{"compound": "PbRaF₄", "space_group": "P4/nmm", "method": "r²SCAN+rVV10", "magnetization M [μ_B/atom]": 0.00}
{"compound": "Nb₂ScRb₃O₈", "space_group": "P3̄m1", "method": "r²SCAN+rVV10", "enthalpy of formation [eV per atom]": -2.84}
{"compound": "NaAlC₂O₆", "space_group": "R3", "method": "HSE", "calculated minimum direct energy gap [eV]": 7.06}
{"compound": "TcMoCl₇", "space_group": "C2/m", "method": "r²SCAN+rVV10", "enthalpy of formation [eV per atom]": -1.14}
{"compound": "Fe₄BiAc₃O₁₂", "space_group": "Pm", "method": "r²SCAN linear response", "magnon bandwidth from linear-response theory [meV]": 108, "Curie-Weiss temperature from linear response [K]": -882, "linear-response magnon speed [km/s]": 38.7}
{"compound": "Rh₃Hf", "space_group": "Pm3̄m", "method": "GGA-PBE", "cell volume per atom [Å^3/atom]": 15.4, "experiment": "volume 14.96 Å³/atom (diffraction)"}
{"compound": "Lu₂NCl₃", "space_group": "C2/c", "method": "GGA-PBE", "ρ [g/cm3]": 5.56, "decomposition energy (negative if stable) [meV atom⁻¹]": 37, "energy of cohesion [eV per atom]": 5.06}
{"compound": "rock-salt AgBr", "space_group": "Fm-3m", "method": "r²SCAN", "ε∞ (r2SCAN)": 5.13, "experiment": "electronic permittivity 4.68 (low temperature)"}
{"compound": "Al3PSe3", "space_group": "C2221", "method": "DD-RSH-CAM with spin-orbit coupling", "calculated energy band gap [eV]": 2.70}
{"compound": "FeCsF₃", "space_group": "Cmmm", "method": "r²SCAN+U", "cell volume per atom [Å^3/atom]": 15.6, "experiment": "FeCsF3 (P63/mmc): volume 16.31 Å³/atom (diffraction)"}
{"compound": "KCsSe", "space_group": "P4/nmm", "method": "HSE", "calculated energy band gap [eV]": 2.76}
{"compound": "Li2PbGeS4", "space_group": "I-42m", "method": "r²SCAN+rVV10", "magnetization M [μ_B/atom]": 0.00}
{"compound": "SbSeBr", "space_group": "Pnma", "method": "r²SCAN+rVV10", "magnetization M [μ_B/atom]": 0.00}
{"compound": "LiNaRb₂Te₂", "space_group": "P4/nmm", "method": "HSE", "calculated minimum direct energy gap [eV]": 2.92}
{"compound": "BeHF", "space_group": "P1̄", "method": "r²SCAN", "magnetization M [μ_B/atom]": 0.00}
{"compound": "CdCsBr₃", "space_group": "Cmcm", "method": "HSEsol", "cell volume per atom [Å^3/atom]": 38.0, "experiment": "CdCsBr3 (P63mc): volume 34.87 Å³/atom (293 K, diffraction)"}